Computed values

formula; space group; system; measured; functional; remark; result
trigonal Hf₃Zr₃IrSb₂; P31m; Mn incorporated on the Zr sublattice (Mn_Zr), 1 in 9; -; PET-OMat-S (machine-learned potential); -; energy of substitution 1.72 eV
monoclinic Cs₄RhO₄; C2/m; (010) slab, 13.2 Å film; -; mBEEF; doubtful: it includes the strain energy of another functional's geometry; surface energy γ 0.44 J/m²
orthorhombic SrGaSb; Pnma; -; -; HSE06 hybrid DFT; -; theoretical Eg 0.00 eV
MgSiO3 post-perovskite; Cmcm; Cr substituting for Si, 25% Cr; -; r2SCAN-L; -; theoretical energy of the lowest unoccupied state relative to the highest occupied state 0.485 eV
GaAl2N3; P4/nmm; neutral Al-on-Ga antisite, 48-atom cell; GaAl2N3 (alloy, P63mc): band gap 4.87 eV (film, optical transmittance and reflectance); HSE06 hybrid DFT; -; "theoretical maximum gap around the Fermi energy 3.857 eV; theoretical energy of the lowest unoccupied state relative to the highest occupied state 3.857 eV"
Co3Pt5; P4/mmm; Pd substituting for Pt (site 3 of 3), 20% Pd; -; DFT (PBEsol); -; "mean density of states in a window of roughly ±0.4 eV centred on EF 1.080 states/eV per atom; degree of spin polarisation around EF -48.67 %; total magnetic moment per cell 7.61 μ_B; largest atomic spin magnetic moment 2.015 μ_B"
tetragonal Ti₂GeO₆; P4₂/mnm; (001) slab, 17.6 Å film; -; TASK; -; conduction band minimum below the vacuum level 3.75 eV
Hf4O; -; (010) film, about 14 Å thick; -; DFT (PBEsol); -; vacuum work function 3.49 eV
trigonal Hf₈C₃N₃S₂; P-3m1; neutral missing Hf atom (V_Hf) (next to 6 N), 48-atom cell; -; DFT-LDA; -; mean density of states in a window of roughly ±0.4 eV centred on EF 0.250 states/eV per atom
hexagonal Ca₆Pd₂Ge; P-62m; (10-10) slab, 6.7 Å film; -; r2SCAN meta-GGA; -; "average distance from each atom to its closest neighbor 2.840 angstrom; slab thickness d between the centres of the outermost atoms 5.568 angstrom; minimum nearest-neighbour distance 2.735 angstrom"
tetragonal NbB; I4₁/amd; -; -; r2SCAN meta-GGA; -; mean density of states in a window of roughly ±0.4 eV centred on EF 0.257 states/eV per atom
monoclinic Ca₂AgGaN; P2₁/m; (010) slab, 7.2 Å film; -; DFT (PBEsol); -; mean density of states in a window of roughly ±0.2 eV centred on EF 0.330 states/eV per atom
tetragonal Fe₆CoPt; I4/mmm; Ga incorporated on the Pt sublattice (Ga_Pt), 1 in 4; -; r2SCAN meta-GGA; -; "mean density of states in a window of roughly ±0.4 eV centred on EF 0.432 states/eV per atom; degree of spin polarisation around EF -38.33 %; total magnetic moment per cell 75.93 μ_B; largest atomic spin magnetic moment 3.034 μ_B"
trigonal ordered Sn₀.₂₅Si₀.₇₅O₂; P3; -; -; r2SCAN-L; -; theoretical Eg 3.67 eV
orthorhombic YScIn₂N₄; Cmmm; -; -; DFT (PBEsol); -; mean density of states in a window of roughly ±0.4 eV centred on EF 0.084 states/eV per atom
ZrPdAg; I4mm; (110) surface, 12.3 Å film; -; rev-vdW-DF2; doubtful: it includes the strain energy of another functional's geometry; surface energy γ 1.61 J/m²
monoclinic ordered InSn₀.₅Ge₀.₅Te₂; P2/m; Sb incorporated on the Ge sublattice (Sb_Ge), 1 in 4; -; r2SCAN+SOC; -; mean density of states in a window of roughly ±0.4 eV centred on EF 0.383 states/eV per atom
TaNb2MoC2; P3m1; Zr substituting for Ta, 1 in 4; -; r2SCAN meta-GGA; -; energy of substitution 0.06 eV
monoclinic Mo₃VSe₅Te₃; Pm; -; -; r2SCAN+D3(BJ); -; average bond length from Mo to its 6 closest atoms 2.602 angstrom
PdTe; -; (11-20) film, about 10 Å thick, with Fe for the outermost Pd; -; DFT (PBEsol); -; "average distance from each atom to its closest neighbor 2.591 angstrom; thickness excluding van der Waals radii 8.264 angstrom; shortest interatomic distance between a substituted site and the remainder of the film 2.470 angstrom"
triclinic In₃Ga₄Sb₇; P1; neutral missing Sb atom (V_Sb) (site 3 of 7), 28-atom cell, from the pure elements; -; HSE06 hybrid DFT; doubtful: it includes the strain energy of another functional's geometry; formation enthalpy 2.62 eV
tetragonal BaZrIr; P4/nmm; neutral native Zr interstitial (Zrᵢ), 24-atom cell, from the pure elements; -; r2SCAN+rVV10; -; formation enthalpy 2.51 eV
rhombohedral Ga₇P₆As; R3; Cd incorporated on the Ga sublattice (Cd_Ga) (site 3 of 3), 1 in 14; -; DFT (PBEsol); -; "theoretical maximum gap around the Fermi energy 1.344 eV; theoretical energy of the lowest unoccupied state relative to the highest occupied state 0.000 eV"
CuAsO2; C2; -; -; DFT (PBEsol); -; theoretical Eg 1.62 eV